Simulation summary

orthorhombic K<sub>3</sub>BiSe<sub>4</sub> in Cmmm / HSEsol / theoretical E<sub>gap</sub>: 0.00 eV
orthorhombic Ta<sub>4</sub>W<sub>3</sub>Al in Pmmm / SOGGA / theoretical E<sub>gap</sub>: 0.00 eV
tetragonal BaMnSn in P4/nmm / rVV10 / theoretical E<sub>gap</sub>: 0.00 eV
HfIr2Ga in I4/mmm, -2.4% biaxial strain in the (001) plane / HSE / theoretical E<sub>gap</sub>: 0.00 eV
tetragonal BaZnGe in P4/nmm / HSE12+SOC / theoretical E<sub>gap</sub>: 0.00 eV
Ag2ZnSiS4 in Pc, -3% uniaxial strain along [001] / LDA+U / theoretical E<sub>gap</sub>: 1.58 eV; vs expt.: unstrained Ag2ZnSiS4 (Pc): optical gap 3.28 eV (at an unstated temperature, by diffuse reflectance spectroscopy)
monoclinic ZrSe<sub>2</sub> in P2<sub>1</sub>/m / HSE / theoretical E<sub>gap</sub>: 1.25 eV; vs expt.: ZrSe2 (P-3m1): band gap 1.18 eV
orthorhombic Zr<sub>3</sub>SeS in Cmcm / rVV10 / theoretical E<sub>gap</sub>: 0.00 eV